DFT results

Within r2SCAN+D3(BJ), Bi2O2Se [I4/mmm] is found to have a calculated smallest direct gap of 1.663 eV.
Within optB88-vdW, O6 Sr2 W1 Zn1 [P2_1/c] (uniaxial strain ∥ [010]: -0.75%) is found to have a calculated smallest direct gap of 3.272 eV.
Within DFT-PBEsol, Be3ZnO3Se [Pm] (-1.5% uniaxial strain along [100]) is found to have a lattice constant a of 5.078 Å, a lattice constant b of 3.136 Å, a lattice constant c of 5.431 Å, a density of 4.226 g/cm³, a mean distance to the nearest neighbour of 1.728 Å and a shortest distance from Se to its first shell of neighbours of 2.167 Å.
Within DFT (LDA), Mn1 O3 Sn1 [R3c] (remark: doubtful) is found to have a density of states within about 0.2 eV of the Fermi level of 0.104 states/eV per atom.
α-CsSnI3 [Pm-3m] was studied in AM05, where its calculated band gap equals 0.4 eV.
Within DFT-PBE, Fe2 Ni3 P3 Sm1 [Cmcm] is found to have an energy of formation of -0.8 eV/atom.
Within AM05, Bi1 Ca2 Nb1 O6 [Amm2] (remark: doubtful) is found to have a hole mass (harmonic mean over directions) of 1.814 m_e.
FeRu [P4/mmm] was studied in DFT-PBEsol (remark: doubtful), where its volume equals 12 Å³/atom.
Within DFT-PBEsol, chalcopyrite CdSnP2 (in the CdSnAs2 lattice) is found to have a bulk modulus of 37 GPa.
Within DFT-PBEsol, O6 Pb2 Sc1 Ta1 [Pmm2] ((001) plane strained biaxially by -2%) is found to have a lattice constant a of 3.951 Å, a lattice constant b of 5.653 Å, a lattice constant c of 5.946 Å, a density of 9.205 g/cm³, a mean distance to the nearest neighbour of 2.072 Å and a shortest distance from Pb to its first shell of neighbours of 2.304 Å.
Within GFN1-xTB (tight binding), ordered Ge0.5Si2.5N4 [Pm] is found to have a mean electron mass of 0.88 m_e.
Within DFT-r2SCAN, xanthoconite Ag3AsS3 (uniaxial strain ∥ [001]: -1%) is found to have a longest distance from Ag to its first shell of neighbours of 2.589 Å and a mean transverse strain of 0.357 %.
Ag1 Lu1 Sn1 [P-62m] was studied in DFT-PBEsol, where its energy of formation equals -0.6 eV/atom.
When AgMg (Pm-3m) is measured, the bulk modulus is 68.6 GPa (beta', single crystal, 77 K, from single-crystal elastic constants). B2 AgMg [Pm-3m] was studied in DFT-PBEsol, where its bulk modulus equals 74 GPa.
Cd1 Se1 [Fm-3m] (+3.6% [111] uniaxial strain, lateral dimensions fixed) was studied in PW91 (remark: doubtful), where its density of states within about 0.2 eV of the Fermi level equals 0.196 states/eV per atom.
Within r2SCAN+rVV10, RuCo3Ni [R3m] (on the lattice of FeCo3Ni) is found to have a net moment of 1.2 μB/atom.
Within DFT (LDA), Fe1 Mn1 [Pm-3m] is found to have a net moment of 1.5 μB/atom.
Experimentally, Ga1 S1 (P63/mmc) has a smallest direct gap of 2.83 eV (single crystal, 298 K, peak position, possibly excitonic, reflection peak). Ga1 S1 [R3m] was studied in revTPSS, where its calculated smallest direct gap equals 1.726 eV.
Pb2 Se3 Sn1 [Pmmm] (under 4.5 GPa) was studied in MACE-MPA-0 (machine-learned potential), where its volume equals 24 Å³/atom.
In experiments on Pt1 Te1 (R-3m), the volume is 22.65 Å³/atom (diffraction). Pt1 Te1 [R-3m] was studied in DFT-PBEsol, where its volume equals 22 Å³/atom.
Within rVV10, ordered In2S1.5Te1.5 [C2/m] is found to have an energy of formation of -0.4 eV/atom.
Within r2SCAN+rVV10, I1 Mo1 P1 [P-6m2] is found to have a net moment of 0.4 μB/atom.
Within rVV10, ordered Ta0.5Nb0.5S2 [P-6m2] ((0001) plane strained biaxially by +0.8%) is found to have a density of states within about 0.2 eV of the Fermi level of 0.883 states/eV per atom, an energy relative to the unstrained cell of 1.893 meV/atom and a mean in-plane stress, positive in tension of 1.780 GPa.
Within HSE06@PBE, In3Al3PAs5 [P3m1] (-3% biaxial strain in the (0001) plane) is found to have a calculated band gap of 1.2 eV.